DFT results

Task: estimate the r²SCAN+rVV10 result for orthorhombic Hf1 Se4 Sn2 (Pbam, No. 55).
Answer: magnetization M 0.00 Bohr magnetons per atom

Q: What does HSE06 give for AgZn2BO4 (I-42m)?
A: The theoretical smallest direct gap is 3.11 eV.

Task: estimate the r2SCAN result for orthorhombic Co5 Pt1 (Cmmm, No. 65).
Answer: V/N 11.7 Å^3/atom

Q: What does r2SCAN give for a tetragonal H1 Re1 V2(116) slab (I-4m2, No. 119)?
A: The surface formation energy is 2.81 J m-2.

Q: What does HSE06 give for GeO2 (I41/amd)?
A: The V/N is 10.3 Å^3/atom.
Measurements on GeO2 (P42/mnm) find a volume of 9.20 Å³/atom (diffraction).

Q: What does r2SCAN give for the (310) surface of CaCu3Co4O12 (Im-3)?
A: The surface formation energy is 1.39 J m-2.

Task: estimate the r²SCAN+rVV10 result for RbBiO2 (Pbcm).
Answer: V/N 21.8 Å^3/atom

Task: estimate the r2SCAN result for KNa8V3O3S9 (P21) (temperature: 300).
Answer: four-phonon scattering rate of heat-carrying phonons normalized to their total rate at 300 K (Boltzmann equation, r2SCAN functional) 19.0 % and Λ at κ_cum/κL = 0.5 (r2SCAN phonon BTE, 300 K) 12.5 nm

Task: estimate the r2SCAN result for orthorhombic Au4 Pd5 Sm1 (Cmmm, No. 65).
Answer: line resistivity at 8 nm linewidth and 300 K (square cross-section, r2SCAN) 24.6 μΩ cm

Q: What does r2SCAN give for GeSi4C5 (Imm2)?
A: The magnetization M is 0.00 Bohr magnetons per atom.

Q: What does r²SCAN+U give for Ni11Ge2O16 (P-1)?
A: The G is 92 GPa and the Young's modulus E is 239 GPa.

Q: What does r²SCAN with independent particles and HSE06's gap, at long wavelengths give for orthorhombic Cd1 Cu2 Se2 Si1 Te2 (Fmm2, No. 42)?
A: The long-wavelength birefringence in the independent-particle approximation is 0.123 and the index of refraction n(λ → ∞) at the independent-particle level is 2.96.